Computed values

Q: What does DFT (r2SCAN) give for tetragonal Ba3Lu2O7 [I4/mmm]?
A: The unit cell dimension a is 4.280 Å, the c is 21.86 Å, the ρ is 7.245 g/cc, the mean distance to the closest neighbouring atom is 2.292 Å, the shortest Ba–X distance (X in the first shell) is 2.585 Å and the largest Ba–ligand distance in the first coordination shell is 3.039 Å.

Task: estimate the DFT (r2SCAN) result for tetragonal TaZnAl2 [P4/mmm].
Answer: unit cell dimension a 3.970 Å, c 3.869 Å, ρ 8.179 g/cc and mean distance to the closest neighbouring atom 2.771 Å

Task: estimate the hybrid DFT (HSE06) result for trigonal K3Nb2BiO9 [P-3m1].
Answer: unit cell dimension a 5.699 Å, c 6.985 Å, ρ 5.546 g/cc and mean distance to the closest neighbouring atom 2.159 Å

Q: What does DFT (r2SCAN) give for monoclinic KLaTi2O6 [C2/m] (+2% uniaxial strain along [010])?
A: The unit cell dimension a is 11.35 Å, the unit-cell parameter b is 5.521 Å, the c is 5.877 Å, the ρ is 3.592 g/cc, the mean distance to the closest neighbouring atom is 1.984 Å and the shortest Ti–X distance (X in the first shell) is 1.737 Å.

Task: estimate the DFT (r2SCAN) result for TaNO [C2/m] (-2.4% biaxial strain in the (100) plane).
Answer: unit cell dimension a 13.28 Å, unit-cell parameter b 3.765 Å, c 6.561 Å, ρ 8.882 g/cc, mean distance to the closest neighbouring atom 1.927 Å and shortest N–X distance (X in the first shell) 1.927 Å
Experimentally, TaNO (C2/m) has a = 12.931, b = 3.874, c = 6.698 Å (powder X-ray diffraction, on the paper's own axes).

Q: What does hybrid DFT (HSE06) give for monoclinic Cd5ZnSeS3Te2 [Cm] (-3% biaxial strain in the (010) plane)?
A: The unit cell dimension a is 15.39 Å, the unit-cell parameter b is 4.444 Å, the c is 9.932 Å, the ρ is 5.358 g/cc, the mean distance to the closest neighbouring atom is 2.524 Å and the shortest Cd–X distance (X in the first shell) is 2.516 Å.

Q: What does DFT (r2SCAN) give for orthorhombic Cs3RbBr4 [Cmmm] (+1% uniaxial strain along [001])?
A: The unit cell dimension a is 10.16 Å, the unit-cell parameter b is 14.44 Å, the c is 5.155 Å, the ρ is 3.531 g/cc, the mean distance to the closest neighbouring atom is 3.576 Å and the shortest Cs–X distance (X in the first shell) is 3.612 Å.

Q: What does DFT (PBEsol) give for NiPbF6 [R-3]?
A: The unit cell dimension a is 5.173 Å, the c is 14.12 Å, the ρ is 5.781 g/cc and the mean distance to the closest neighbouring atom is 1.969 Å.
Experiment gives NiPbF6 (R-3) a = 5.21, c = 14 Å.

Q: What does DFT (r2SCAN) give for monoclinic BaNb2O6 [C2/m]?
A: The unit cell dimension a is 9.912 Å, the unit-cell parameter b is 3.910 Å, the c is 7.852 Å, the ρ is 4.929 g/cc, the mean distance to the closest neighbouring atom is 1.959 Å and the conventional-cell β is 111.9 °.
As measured, BaNb2O6 (phase not stated) has a density of 5.44 g/cm³.

Task: estimate the DFT (r2SCAN) result for orthorhombic Li2H4O2BrI [Pmm2] (-1% uniaxial strain along [001]).
Answer: unit cell dimension a 4.226 Å, unit-cell parameter b 6.209 Å, c 5.406 Å, ρ 3.005 g/cc, mean distance to the closest neighbouring atom 1.496 Å and shortest Li–X distance (X in the first shell) 2.030 Å

Task: estimate the DFT (r2SCAN) result for Cs2NaCdF6 [Fm-3m] (at 4 GPa).
Answer: unit cell dimension a 8.680 Å, ρ 5.232 g/cc, mean distance to the closest neighbouring atom 2.321 Å and mean bond length between the Cd site and its 6 nearest neighbours 2.121 Å

Q: What does DFT (r2SCAN) give for TaNbAsP [Pmm2] (-1% biaxial strain in the (001) plane)?
A: The unit cell dimension a is 3.351 Å, the unit-cell parameter b is 3.360 Å, the c is 11.71 Å, the ρ is 9.569 g/cc, the mean distance to the closest neighbouring atom is 2.553 Å and the shortest Ta–X distance (X in the first shell) is 2.520 Å.

Task: estimate the r2SCAN+rVV10 result for r-BN (-2% uniaxial strain along [11-20]).
Answer: unit cell dimension a 2.498 Å, c 9.673 Å, ρ 2.395 g/cc, mean distance to the closest neighbouring atom 1.428 Å, shortest N–X distance (X in the first shell) 1.428 Å and largest N–ligand distance in the first coordination shell 1.443 Å
Experiment gives unstrained BN (rhombohedral, R3m) a = 2.504, c = 10.01 Å (hexagonal axes) and a density of 2.25 g/cm³.

Q: What does DFT (PBEsol) give for orthorhombic TaPd2 [Cmcm] (-0.8% biaxial strain in the (001) plane)?
A: The unit cell dimension a is 8.292 Å, the unit-cell parameter b is 4.693 Å, the c is 4.743 Å, the ρ is 14.17 g/cc, the mean distance to the closest neighbouring atom is 2.709 Å and the shortest Ta–X distance (X in the first shell) is 2.709 Å.

Q: What does DFT (r2SCAN) give for orthorhombic WPd2 [Immm] (+3% biaxial strain in the (001) plane)?
A: The unit cell dimension a is 2.835 Å, the unit-cell parameter b is 4.057 Å, the c is 8.050 Å, the ρ is 14.23 g/cc, the mean distance to the closest neighbouring atom is 2.683 Å and the shortest Pd–X distance (X in the first shell) is 2.683 Å.

Task: estimate the DFT (r2SCAN) result for orthorhombic Ru2Cu2Zn3Cd [Fmmm] (+2% biaxial strain in the (001) plane).
Answer: unit cell dimension a 6.914 Å, unit-cell parameter b 8.061 Å, c 8.043 Å, ρ 9.450 g/cc, mean distance to the closest neighbouring atom 2.652 Å and shortest Zn–X distance (X in the first shell) 2.652 Å

Task: estimate the DFT (r2SCAN) result for tetragonal ZnSnP2 [P-4m2] (+0.8% biaxial strain in the (001) plane).
Answer: unit cell dimension a 4.034 Å, c 5.587 Å, ρ 4.493 g/cc, mean distance to the closest neighbouring atom 2.419 Å, shortest Sn–X distance (X in the first shell) 2.530 Å and largest Sn–ligand distance in the first coordination shell 2.530 Å
In the lab, unstrained ZnSnP2 (chalcopyrite, I-42d) shows a density of 4.527 g/cm³ (X-ray).

Task: estimate the DFT (r2SCAN) result for tetragonal Mg2AgInSe4 [I-42m] (at 3 GPa).
Answer: unit cell dimension a 5.984 Å, c 11.50 Å, ρ 4.735 g/cc, mean distance to the closest neighbouring atom 2.543 Å, shortest In–X distance (X in the first shell) 2.564 Å and largest In–ligand distance in the first coordination shell 2.564 Å

Q: What does DFT (r2SCAN) give for trigonal MgO [P3m1]?
A: The unit cell dimension a is 3.256 Å, the c is 15.49 Å, the ρ is 2.824 g/cc, the mean distance to the closest neighbouring atom is 1.973 Å, the shortest O–X distance (X in the first shell) is 1.970 Å and the largest O–ligand distance in the first coordination shell is 1.995 Å.
Measurements on MgO (periclase, cubic, Fm-3m) find a density of 3.6 g/cm³.

Q: What does DFT (r2SCAN) give for ZnN6 [C2] (-1.6% biaxial strain in the (001) plane)?
A: The unit cell dimension a is 10.80 Å, the unit-cell parameter b is 5.540 Å, the ρ is 2.573 g/cc, the mean distance to the closest neighbouring atom is 1.278 Å, the shortest N–X distance (X in the first shell) is 1.133 Å and the largest N–ligand distance in the first coordination shell is 1.220 Å.

Q: What does DFT (r2SCAN) give for tetragonal CsPb2F5 [I4/mmm]?
A: The unit cell dimension a is 4.731 Å, the c is 13.85 Å, the ρ is 6.885 g/cc, the mean distance to the closest neighbouring atom is 2.450 Å, the shortest Pb–X distance (X in the first shell) is 2.319 Å and the largest Pb–ligand distance in the first coordination shell is 2.398 Å.

Task: estimate the DFT (r2SCAN) result for orthorhombic Si4GeSn3 [Cmm2] (+1.5% biaxial strain in the (001) plane).
Answer: unit cell dimension a 8.367 Å, unit-cell parameter b 8.475 Å, c 5.862 Å, ρ 4.323 g/cc, mean distance to the closest neighbouring atom 2.507 Å and shortest Si–X distance (X in the first shell) 2.446 Å

Q: What does DFT (r2SCAN) give for monoclinic Si [C2/m]?
A: The unit cell dimension a is 13.83 Å, the unit-cell parameter b is 3.846 Å, the c is 6.332 Å, the ρ is 2.231 g/cc, the mean distance to the closest neighbouring atom is 2.338 Å and the conventional-cell β is 96.79 °.
In the lab, Si (cubic, Fd-3m) shows a density of 2.328 g/cm³ (300 K).

Task: estimate the DFT (r2SCAN) result for rhombohedral Na4HgP2 [R-3m].
Answer: unit cell dimension a 4.970 Å, c 25.53 Å, ρ 3.234 g/cc and mean distance to the closest neighbouring atom 2.688 Å
When it is measured, a = 5.008 Å (single crystal, single-crystal X-ray diffraction).